Simulation summary

We ran DFT-LDA on TiS$_{2}$ (titanium sulfide) (space group P4$_{2}$/nmc, tetragonal) and found that its volume is 17.1 Å³ per atom. When TiS2 (C2/m) is measured, the volume is 39.12 Å³/atom (diffraction).
When HfZrN$_{2}$ (hafnium zirconium nitride) (space group P$\bar{6}$m2, hexagonal) is calculated with rVV10, the density of states within about 0.2 eV of the Fermi level is 0.269 states/eV per atom.
When WMoS$_{3}$Te (space group P3m1, trigonal) is calculated with r2SCAN meta-GGA, the calculated band gap is 0.23 eV.
We ran r2SCAN meta-GGA on YScO3 (space group Pnma) (remark: doubtful: it includes the strain energy of another functional's geometry) and found that its energy relative to the P3m1 structure is -105.2 meV/atom.